Calculated properties

compound & symmetry & system & method & remark & result & expt. \\
\hline
RuAg2 & Fm-3m & (111) surface, 14.4 Å film & LDA & - & electronic density of states at the Fermi level N(E$_{F}$) 0.753 states/eV per atom; spin polarization P close to the Fermi level -39.57 %; maximum local spin moment 1.568 Bohr magnetons & - \\
(0001) corundum-type In$_{2}$O$_{3}$ surface & - & 9.7-Å-thick slab & HSE06@PBE & - & calculated VBM–CBM gap 2.86 eV & bulk In2O3 (corundum (α), R-3c): optical gap 3.7 eV \\
(11$\bar{2}$0) trigonal CdHgTe$_{2}$ surface & P3m1 & 6.9-Å-thick slab & HSE06 & - & electron affinity 3.68 eV & - \\
GeSi3O8 & C2 & neutral Si vacancy (site 2 of 2), 24-atom cell, from the pure elements & MACE-MPA-0 (machine-learned potential) & - & formation enthalpy 16.01 eV & - \\
(10$\bar{1}$0) V$_{2}$AlC MAX phase surface & P6$_{3}$/mmc & 12.6-Å-thick slab & PBE & - & work function Φ 3.86 eV & - \\
FeNiB2 & Pmn21 & (010) surface, 15.3 Å film & PBEsol & doubtful & mean density of states in a window of roughly ±0.2 eV centred on E$_{F}$ 0.527 states/eV per atom & - \\
Ga4AlIn3P8 & Pm & - & MACE-MPA-0 (machine-learned potential) & - & energy of mixing ΔE$_{mix}$ (reference states: GaAlP$_{2}$ and GaInP$_{2}$, both in space group Pm) 1.194 meV per atom & - \\
rutile GeO2 & P42/mnm & (101) surface, 7.3 Å film & r2SCAN & - & electron affinity 4.72 eV & - \\
orthorhombic TiSe & Pnma & - & PBEsol & - & a-axis lattice constant 6.400 Å; length of lattice vector b 3.411 Å; c-axis length 6.175 Å; density 6.249 g/cm^3 & a = 6.462, b = 3.494, c = 6.222 Å (diffraction, on the paper's own axes) \\
BN & - & atomically thin sheet & PBE & - & electron affinity 1.16 eV & - \\
hexagonal Li$_{2}$MgPb & P6$_{3}$/mmc & - & RPBE & - & enthalpy of formation -0.22 eV atom⁻¹ & - \\
hexagonal MoB$_{2}$ & P6$_{3}$/mmc & Va$_\text{B}^{0}$ defect (site 3 of 3), calculated in a cell of 48 atoms & rev-vdW-DF2 & - & mean density of states in a window of roughly ±0.4 eV centred on E$_{F}$ 0.297 states/eV per atom & - \\
MgTe & - & (001)-oriented film, roughly 12 Å in thickness, outermost Te sites occupied by Se & HSE06@PBE & - & ionisation energy 5.27 eV & - \\
rhombohedral InSbSeTe$_{2}$ & R3m & atomically thin sheet, 1 layer thick & MACE-MPA-0+D3(BJ) (machine-learned potential) & - & cleavage energy 0.47 J m⁻² & - \\
trigonal WMoAl$_{10}$ & P312 & Zn$_\text{Al}$ defect (site 2 of 5), on 1 of 30 sublattice sites & PBE & - & substitutional energy 0.55 eV & - \\
(010) monoclinic MnFe$_{3}$ surface & C2/m & 3.6-Å-thick slab & LDA & doubtful & specific surface energy 3.74 J m⁻² & - \\